| Formula | Space group | System | Theory | Average volume per atom [Å3/atom] | measured |
|---|---|---|---|---|---|
| NaPd2H5 | Cmmm | - | r2SCAN | 9.0 | - |
| barium metasilicate | R-3m | - | PBE | 12.1 | - |
| V2GaSn2 | Cmce | - | PBE | 17.9 | volume 17.69 Å³/atom (diffraction) |
| BeBrF | Cmc2_1 | - | HSE06 | 22.3 | - |
| CaAuF7 | P-1 | - | PBE | 14.4 | - |
| Ir3Al4Si3 | Im-3m | - | PBE | 16.1 | - |
| Ac2FeAlO6 | Cmmm | - | r2SCAN+U | 12.1 | - |
| Tl2ZnSnTe4 | I-42m | - | r2SCAN+rVV10 | 31.6 | - |
| silver bismuth telluride | P3m1 | - | r2SCAN+rVV10 | 32.4 | AgBiTe2 (P-3m1): volume 29.89 Å³/atom (diffraction) |
| UFeSi2 | Cmcm | - | r2SCAN | 16.2 | - |
| Pb2Cu5O8 | Imm2 | - | r2SCAN | 13.7 | - |
| AgIrO2 | R-3m | - | HSE06 | 13.2 | - |
| RbMnO2 | P-62c | - | r2SCAN | 21.6 | - |
| Cs3VF5 | P6_3/mcm | - | r2SCAN+U | 21.2 | - |
| Ti4Cu2Al3B10 | Cmmm | no spin | r2SCAN | 9.4 | - |
| CoBe3 | P3m1 | - | r2SCAN | 8.1 | - |
| CuAl2PN4 | Pnma | - | r2SCAN | 10.2 | - |
| MnCo2Ge2 | I4/mmm | - | PBE | 14.4 | - |
| LiMoO2 | Fd-3m | - | r2SCAN+U+rVV10 | 10.6 | - |
| KNH2 | P21/m | - | r2SCAN | 13.1 | volume 13.86 Å³/atom (diffraction) |
| Ta4SiO12 | I-4 | - | r2SCAN | 12.7 | - |
| MoO(OH) | Cmc21 | - | r2SCAN+U | 10.6 | - |
| PaNTe | P4/nmm | - | PBE | 22.9 | - |
| LuMoF5 | P4/m | - | r2SCAN+U | 21.2 | - |